Simulation summary

We ran HSE06+D3 on Sn5S6Se4 [C2/m] (remark: doubtful: the k-points may have missed a band edge, or a crossing of bands) and found that its computed bandgap is 1.82 eV. Experiment gives SnS1.2Se0.8 (alloy, P-3m1) a band gap of 1.71 eV (300 K, piezoreflectance). We ran r2SCAN+D3(BJ) on Mg3Pt7 [#12] and found that its computed bandgap is 0.00 eV. When the (010) surface of Sr6SeTe5 [C2/m] (6.9 Å film) is calculated with DFT-HSE06, the computed bandgap is 1.72 eV. When ScZr3O [#221] is calculated with LDA (VWN), the computed bandgap is 0.00 eV. We ran DFT-PBEsol on Bi3SbTe6 [#11] and found that its computed bandgap is 0.50 eV. When a CaPdAlSi2(100) slab [#119] (4.1 Å thin film) is calculated with DFT-HSE06, the computed bandgap is 0.00 eV. We ran WC on a TiVC(100) slab [#119] (6.2 Å thin film) and found that its computed bandgap is 0.00 eV. We ran DFT-PBEsol on the (100) surface of Y3GeTe2 [Immm] (6.3 Å film) and found that its computed bandgap is 0.00 eV. When a Ta3Mo(110) slab [#74] (7.9 Å thin film) is calculated with BEEF-vdW, the computed bandgap is 0.00 eV. We ran PBEsol+D3(BJ) on In5GaTeSe5 [Cm] and found that its computed bandgap is 0.34 eV. We ran DFT-HSE06 on a Fe3Pt4Ni2(100) slab [#12] (11.8 Å thin film) and found that its computed bandgap is 0.00 eV. When Ti4Ag7Au [#107] is calculated with DFT-r2SCAN, the computed bandgap is 0.00 eV. When CoPt2Ni4 [#12] is calculated with DFT-PBEsol, the computed bandgap is 0.00 eV. We ran DFT-PBEsol on Cs2MgBr4 [#139] and found that its computed bandgap is 3.78 eV. We ran HISS on a film with its surfaces parallel to the (11-20) planes of CaLa2Ir (roughly 8 angstroms thick, using the ordered phase's crystallographic axes, outermost calcium atoms replaced by strontium) and found that its computed bandgap is 0.00 eV. We ran HISS on the (110) surface of antifluorite Rb2O [Fm-3m] (19.0 Å film) and found that its computed bandgap is 2.22 eV. We ran DFT-HSE06 on a NbPtCu(11-20) slab [#187] (8.6 Å thin film) and found that its computed bandgap is 0.00 eV. When a Ti2GeN(11-20) slab [#166] (6.0 Å thin film) is calculated with DFT-HSE06, the computed bandgap is 0.00 eV. We ran DFT-HSE06 on a LaInO3(010) slab [#11] (4.1 Å thin film) and found that its computed bandgap is 4.09 eV. We ran DFT-HSE06 on AgPt3Au4Al8 [#1] and found that its computed bandgap is 0.00 eV. When MgSc2Ir [#225] is calculated with DFT-r2SCAN, the computed bandgap is 0.00 eV. When ScPd6Pb2 [P-62m] is calculated with DFT-PBEsol, the computed bandgap is 0.00 eV. We ran HSE06+D3 on NiO2 [#186] and found that its computed bandgap is 2.65 eV. We ran HSE06+D3(BJ) on a sheet of Pt2Se3Te [P21/m] (3 layers) and found that its computed bandgap is 0.00 eV. We ran GW (G0W0@r2SCAN) on a Sc2InN3(001) slab [#129] (13.6 Å thin film) and found that its computed bandgap is 1.43 eV. When a CsAu2P(010) slab [#63] (21.6 Å thin film) is calculated with DFT-HSE06, the computed bandgap is 1.62 eV. We ran r2SCAN+D3(BJ) on Nb2WS6 [#12] and found that its computed bandgap is 0.00 eV. When MgZn5STe5 [#6] is calculated with TASK, the computed bandgap is 2.34 eV. We ran M11 on RbNaCuAs [#11] and found that its computed bandgap is 5.61 eV. We ran DFT-HSE06 on GaSnBi [#107] and found that its computed bandgap is 0.00 eV. We ran SOGGA on the (010) surface of HfRh6Al5 [Cmmm] (18.9 Å film) and found that its computed bandgap is 0.00 eV. When a CsCNSe(100) slab [#62] (8.1 Å thin film) is calculated with DFT-PBEsol, the computed bandgap is 3.81 eV.